Experimentally, LaOBr (P4/nmm) at ambient pressure has a band gap of 5.35 eV (powder, diffuse reflectance). According to LDA+SOC, LaOBr (P4/nmm, tetragonal) (at 1 GPa) has a calculated E$_{g}$ of 3.23 eV.
At the TM level, Sr$_{3}$ZnN$_{2}$O (P4/mmm, tetragonal) (constrained to the Ba$_{3}$ZnN$_{2}$O lattice) shows a calculated minimum direct band gap of 0.616 eV.
At the BEEF-vdW level, MgHfPtZn (F-43m, cubic) shows a wavenumber of the lowest-lying optical phonon at the Brillouin zone centre (negative if imaginary) of 93.42 cm^-1.
At the r²SCAN level, MnTaGaC (P-3m1, trigonal) shows a ΔH$_{f}$ of -0.38 eV per atom.